First-principles data

[LDA] FeCl2, sheet, on the lattice of CuCl2: net magnetic moment = 1.33 μB/atom
[r2SCAN] Mo2Ag3Co3 (Amm2, orthorhombic), +3% uniaxial deformation along [010]: net magnetic moment = 0.59 μB/atom
[HSE12] Co4FePtNi12 (P-1, triclinic), -1% uniaxial deformation along [100]: net magnetic moment = 1.21 μB/atom
[PBEsol+U] CdGd3O (R-3m): net magnetic moment = 0.00 μB/atom
[MS-PBEl] CeLi2In (P4/mmm, tetragonal), P4/mmm ordering, 67% unlike pairs: net magnetic moment = 0.34 μB/atom
[r2SCAN] VRhCoNi (Pmmm, orthorhombic) (remark: doubtful): net magnetic moment = 0.21 μB/atom
[vdW-DF2] VCrO2 (R-3m), spins up-up-down: net magnetic moment = 0.22 μB/atom
[PBEsol] Gd2Ni2In (P4/mbm): net magnetic moment = 2.83 μB/atom
[HISS] Y3MnAl3SiGe (P-6, hexagonal), FM: net magnetic moment = 0.38 μB/atom
[rVV10] TiCu2 (Cmcm, orthorhombic): net magnetic moment = 0.26 μB/atom
[PBEsol] LaMn2Si2C (P4/mmm, tetragonal), FM: net magnetic moment = 0.10 μB/atom
[PBEsol] Ru5CoNi2 (I4/mmm, tetragonal): net magnetic moment = 0.22 μB/atom
[r2SCAN] Sc2Mn3Fe (P6_3/mmc, hexagonal): net magnetic moment = 0.65 μB/atom
[LDA] MnGe (Pm-3m, cubic): net magnetic moment = 0.35 μB/atom; vs measured: MnGe (cubic B20 (FeSi type), P213): saturation moment per atom = 1 μB (ceramic, high-field magnetisation)
[HSE06] MnPt2Co3 (C2/m, monoclinic), +1.5% axial strain along [010] at fixed cross-section (remark: doubtful: the cell isn't fully relaxed): net magnetic moment = 1.87 μB/atom
[r2SCAN] CaCuFeGe2 (I-4m2) (remark: not the ground state): net magnetic moment = 0.57 μB/atom